| compound | symmetry | system | method | remark | result | lab value |
|---|---|---|---|---|---|---|
| ordered As₂S₁.₅Se₁.₅ | Cm, #8 | nanosheet, 1 layer | PBEsol+D3(BJ) | doubtful | ionization energy 5.30 eV | - |
| CaBAs | C2/m | (010) surface, 5.3 Å film | PBEsol | doubtful | density of states within about 0.2 eV of the Fermi level 0.378 states/eV per atom | - |
| hieratite (K2SiF6) | - | Rb substituting for K, 1 in 8 | r2SCAN | - | lattice constant a 8.068 Å; mean distance from the doped site to its 12 nearest neighbours 2.916 Å; change in volume per atom 1.994 % | - |
| CdCu₃S₄ | P3m1, #156 | neutral S vacancy (V_S) (site 4 of 4), 32-atom cell, from the pure elements | LDA | - | formation energy 1.47 eV | - |
| ordered Cd₀.₂₅Zn₀.₇₅O | Amm2, #38 | - | PBEsol | - | lattice constant a 3.305 Å; lattice constant b 7.863 Å; lattice constant c 8.285 Å; density 5.746 g/cm³; mean distance to the nearest neighbour 1.983 Å; mean distance from Zn to its 4 nearest neighbours 1.989 Å | - |
| KNaSe | F-43m, #216 | - | PBE+D3(BJ) | - | calculated smallest direct gap 2.227 eV | - |
| GaAlO₃ | R32, #155 | - | PBE | - | calculated widest gap near the Fermi level 3.734 eV; calculated gap between filled and empty levels 3.734 eV | GaAlO3 (alloy, R-3c): band gap = 6.45 eV (film, XPS energy-loss onset) |
| sodium tetrachlorobismuthate (NaBiCl₄) | C2/m, #12 | nanosheet, 2 layers | HSEsol | - | ionization energy 8.30 eV | - |
| VSi2 | P3112 | - | PBE | - | density of states within about 0.4 eV of the Fermi level 0.472 states/eV per atom | - |
| In3GaS6 | R3 | - | PBE | - | formation energy -0.50 eV/atom | - |
| NaBiF4 | R-3m | (11-20) surface, 6.2 Å film | PBE0@PBE | - | ionization energy 8.01 eV | - |
| V2Sn2S6TeSe | P3m1 | - | r2SCAN | doubtful: it includes the strain energy of another functional's geometry | formation energy -0.64 eV/atom | - |
| ordered In₀.₇₅Al₀.₂₅As₀.₇₅Sb₀.₂₅ | Amm2, #38 | - | PBE | - | volume 29.5 Å³/atom | - |
| zirconium monogermanide (ZrGe) | P6₃/mmc, #194 | (10-10) surface, 13.2 Å film | MACE-MPA-0 (machine-learned potential) | - | surface energy 1.13 J/m2 | - |
| ordered ZrGe₀.₅Si₀.₅O₄ | P-4m2, #115 | Al substituting for Zr (Al_Zr), 1 in 4 | PBE | - | net spin moment of the cell 1 μB; largest spin moment on one atom 0.107 μB | - |
| NbVO₅(010) slab | Cm, #8 | 3.7 Å film | SevenNet-l3i5 (machine-learned potential) | - | surface energy 0.46 J/m2 | - |